Computed values

compound	space group	system	theory	calculated minimum vertical band gap [eV]	observed
zinc blende ZnO	-	+1.8% shear strain between [001] and [110]	DFT (PBE)	0.699	unstrained ZnO (zinc blende, F-43m): band gap = 3.27 eV
rhombohedral sodium indate (NaInO2)	R-3m	+2.4% biaxial strain in the (0001) plane, other dimensions held	HSE06@PBE	3.096	NaInO2 (R-3m): optical gap = 3.85 eV (from a Tauc plot, at an unstated temperature, by diffuse reflectance, on a powder)
tetragonal Ba2ZrTiO6	P4/mmm	at 8 GPa	DFT (PBEsol)	2.034	-
orthorhombic Cd4S3Se	Pmm2	-0.8% biaxial strain in the (001) plane	PBEsol0	2.167	-
monoclinic GeSiO4	P21	+1% biaxial strain in the (001) plane	HSE06@PBE	6.248	-
monoclinic ScIn3O6	Cm	-	WC	1.629	-
Sc2HfGeO7	Cmc21	-	HSEsol	3.379	-
triclinic Hf3ZrO8	P1	+0.75% shear strain between [010] and [001]	optB88-vdW	3.893	-